compound	space group	case	expt.	theory	remark	result
Pt4BC	I4/mmm	-	-	DFT-LDA	-	density of states within about 0.2 eV of the Fermi level 0.315 states/eV per atom
Ba2ZrTiO6	P4/mmm	-	-	DFT (PBE)	-	formation energy -3.18 eV/atom
RuFeS4	P2/m	-	-	DFT (PBEsol)	-	lattice constant a 4.456 Å; lattice constant b 3.454 Å; lattice constant c 5.478 Å; density 5.617 g/cm³; mean distance to the nearest neighbour 2.237 Å; β of the conventional cell 90.05 °
KCrO2	R-3m	-	volume 11.97 Å³/atom (diffraction)	PET-OMat-S (machine-learned potential)	not the ground state	volume 12.7 Å³/atom
Pt2CuAl	P4/mmm	[001] axis strained uniaxially by +2.4%	-	DFT (PBEsol)	without LO-TO splitting	highest zone-center phonon frequency 257 cm-1
MgZnO2	Cm	-	MgZnO2 (alloy, P63mc): band gap 4.5 eV (film)	HSE06@PBE	-	calculated band gap 3.71 eV
MgCdS2	P3m1	[11-20] axis strained uniaxially by -1%	-	DFT (PBEsol)	-	static dielectric constant 7.9
RuIrCo2	C2/m	[010] axis strained uniaxially by +0.8%	-	DFT (PBE)	-	lattice constant a 8.501 Å; lattice constant b 2.659 Å; lattice constant c 4.563 Å; density 13.46 g/cm³; mean distance to the nearest neighbour 2.583 Å; shortest distance from Co to its first shell of neighbours 2.579 Å
SnZnTe2	R-3m	at 3 GPa	-	DFT-LDA	-	volume 24.8 Å³/atom
LiMg6AlO8	P4/mmm	-	-	mBJ	-	hole mass (harmonic mean over directions) 1.711 m_e
MnFePd6	P4/mmm	in the unit cell of MnFeNi6	-	DFT (PBEsol)	-	density of states within about 0.2 eV of the Fermi level 0.778 states/eV per atom; spin polarisation near the Fermi level -0.13 %; largest spin moment on one atom 3.182 μB
CoCu2Al2	Imm2	-	-	DFT (PBE)	-	density of states within about 0.2 eV of the Fermi level 0.452 states/eV per atom
Ga2NbSbO8	Cm	in the unit cell of Al2NbSbO8	-	r2SCAN meta-GGA	-	calculated band gap 3.80 eV
Sc2TaNbO8	P2	-	-	r2SCAN meta-GGA	doubtful	hole mass (harmonic mean over directions) 2.532 m_e
cubic CsGeI3	Pm-3m	-	-	r2SCAN meta-GGA	-	hole mass (harmonic mean over directions) 0.058 m_e
Cs3As	Fm-3m	at 2 GPa	-	r2SCAN+SOC	-	calculated band gap 1.07 eV